Simulation summary

1. Ca2Au2AsSb in P3m1: DFT (PBEsol) calculated band-gap energy 0.00 eV
2. GaAl2As3 in Pmn21, (100) surface, 12.1 Å film: HISS calculated band-gap energy 1.92 eV
3. Al₃AgNi₂ in P4/mmm, No. 123: PBEsol+SOC calculated band-gap energy 0.00 eV
4. MgEr2 in I4/mmm: HISS calculated band-gap energy 0.00 eV
5. MoWTaSi₆ in I4mm, No. 107, (1 1 0) slab, film 4.5 angstroms in thickness: DFT (PBEsol) calculated band-gap energy 0.00 eV
6. Al₂GaN₃ in P31m, No. 157: sX-LDA calculated band-gap energy 4.36 eV; vs measured: Al2GaN3 (alloy, P63mc): band gap 4.87 eV (film, optical transmittance and reflectance)
7. InCu₈ in I4/mmm, No. 139: HISS calculated band-gap energy 0.00 eV
8. CsCl-type AuSc, (1 1 0) slab, film 4.7 angstroms in thickness: r2SCAN+SOC calculated band-gap energy 0.00 eV; vs measured: bulk AuSc (CsCl type, Pm-3m): band gap 0 eV (a metal, no gap)
9. GaAlSr₃As₄ in Cm, No. 8: rMS-RPBEl (remark: doubtful: the gap is so narrow that the bands may be crossed or inverted) calculated band-gap energy 0.12 eV
10. CoIrSrO₆ in P312, No. 149, (112̄0) slab, film 10.1 angstroms in thickness: r2SCAN meta-GGA (remark: doubtful: the run may have ended in a false, metastable or unconverged electronic or spin state) calculated band-gap energy 0.23 eV
11. AgAsO3 in C2/m: HSE06 hybrid DFT calculated band-gap energy 1.86 eV
12. TlAsS₂ in P1̄, No. 2, two-dimensional crystal, 1 monolayer: HSE12 calculated band-gap energy 2.30 eV; vs measured: bulk TlAsS2 (lorandite, P21/c): band gap 2.25 eV (single crystal, polarized optical spectroscopy)
13. potassium dichloroiodate (KICl₂) in P6₃/mmc, No. 194: HSE06 hybrid DFT calculated band-gap energy 3.20 eV
14. RuMo₂Te₄ in P1̄, No. 2: HSE06 hybrid DFT calculated band-gap energy 0.52 eV
15. InRh₂Pu₂ in P4/mbm, No. 127, (1 0 0) slab, film 11.1 angstroms in thickness: HSE06 hybrid DFT calculated band-gap energy 0.00 eV
16. Ti₅Se₄ in I4/m, No. 87, (0 0 1) slab, film 6.9 angstroms in thickness: HSEsol calculated band-gap energy 0.00 eV